When Ru₄SiP (Pmn2₁) is calculated with DFT (r2SCAN), the mean atomic volume is 13.2 Å^3/atom.
Measurements on UAsSe (P4/nmm) find a volume of 22.11 Å³/atom (diffraction). When UAsSe (P4/nmm) is calculated with DFT (r2SCAN), the mean atomic volume is 23.1 Å^3/atom.
We ran DFT (r2SCAN) on SrCu (Pnma) and found that its mean atomic volume is 28.3 Å^3/atom.
We ran DFT (r2SCAN) on TiCoGa₅ (Cmmm) and found that its mean atomic volume is 15.1 Å^3/atom.
When Ca₄Bi₂Se (Cc) is calculated with r2SCAN+rVV10, the mean atomic volume is 29.7 Å^3/atom.
When CaNbN2 (R-3m) is calculated with DFT (r2SCAN), the mean atomic volume is 12.1 Å^3/atom.
When ErNiSb (F-43m) is measured, the volume is 20.55 Å³/atom (diffraction). We ran DFT (r2SCAN) on half-Heusler ErNiSb (F4̄3m) and found that its mean atomic volume is 20.5 Å^3/atom.
When CsIr₂P₂ (I4/mmm) is calculated with DFT (r2SCAN), the mean atomic volume is 22.5 Å^3/atom.
When Mo2GaC MAX phase (P63/mmc) is calculated with DFT (r2SCAN), the mean atomic volume is 13.2 Å^3/atom.
When TlPb2O2Br3 (C2/m) is calculated with optB86b-vdW, the mean atomic volume is 25.1 Å^3/atom.
We ran DFT (r2SCAN) on CrTi₆S₈ (Pm) and found that its mean atomic volume is 16.2 Å^3/atom.
When CsIr₂Si₂ (Fddd) is calculated with DFT (r2SCAN), the mean atomic volume is 21.3 Å^3/atom.
As measured, YNiGa2 (Cmcm) has a volume of 17.18 Å³/atom (diffraction). When YNiGa₂ (Cmcm) is calculated with DFT (r2SCAN), the mean atomic volume is 17.1 Å^3/atom.
Measurements on TiSe2 (P-3m1) find a volume of 21.60 Å³/atom (diffraction). We ran rev-vdW-DF2 on 1T-titanium diselenide and found that its mean atomic volume is 21.4 Å^3/atom.
We ran DFT-PBEsol on Ba3Mg2 (P4/mbm) and found that its mean atomic volume is 45.1 Å^3/atom.
Experiment gives BeSO4 (I-4) a volume of 11.59 Å³/atom (diffraction). When BeSO4 (I-4) is calculated with r2SCAN+rVV10, the mean atomic volume is 11.3 Å^3/atom.
We ran DFT (r2SCAN) on BaIr₂GeSi (I4mm) and found that its mean atomic volume is 20.9 Å^3/atom.
When Ti2CBi2 (R-3m) is calculated with DFT (LDA), the mean atomic volume is 19.1 Å^3/atom.
We ran DFT (r2SCAN) on Th₃RhIr₂Sn₃ (P6̄) and found that its mean atomic volume is 22.7 Å^3/atom.
Experimentally, Sr2RuH6 (Fm-3m) has a volume of 12.19 Å³/atom (diffraction). We ran DFT (r2SCAN) on Sr₂RuH₆ (Fm3̄m) and found that its mean atomic volume is 12.2 Å^3/atom.
When ZnSe (F-43m) is measured, the volume is 22.55 Å³/atom (diffraction). When zinc blende ZnSe (F4̄3m) is calculated with r2SCAN+rVV10, the mean atomic volume is 22.4 Å^3/atom.
When Pa₃O₄N₂Br (R3̄m) is calculated with DFT-PBE, the mean atomic volume is 15.4 Å^3/atom.
When calcium metavanadate (C2/m) is calculated with r2SCAN+rVV10, the mean atomic volume is 13.4 Å^3/atom.
When NaAc4AsTe4 (R-3m) is calculated with DFT (r2SCAN), the mean atomic volume is 36.4 Å^3/atom.
When W₇Tc₈ (Fm3̄m) is calculated with r2SCAN+rVV10, the mean atomic volume is 16.1 Å^3/atom.
In experiments on NaH (Fm-3m), the volume is 14.53 Å³/atom (diffraction). When sodium hydride (P6₃/mmc) is calculated with DFT (r2SCAN), the mean atomic volume is 14.0 Å^3/atom.
We ran r2SCAN+rVV10 on CaBe₂As₂ (P3̄m1) and found that its mean atomic volume is 17.5 Å^3/atom.
When Gd₂Co₂I (P6̄m2) is calculated with DFT (r2SCAN), the mean atomic volume is 23.9 Å^3/atom.
When beryllium telluride (P4₂/mnm) is calculated with hybrid DFT (HSE06), the mean atomic volume is 23.5 Å^3/atom.
We ran DFT (LDA) on Na₅C₂H₃Cl₅ (P2/m) and found that its mean atomic volume is 15.8 Å^3/atom.
When La₂IrAu (Fm3̄m) is calculated with r2SCAN+rVV10, the mean atomic volume is 24.4 Å^3/atom.
We ran r2SCAN+rVV10 on Pd₂Pt₅Rh₂Te₈ (Cm) and found that its mean atomic volume is 22.2 Å^3/atom.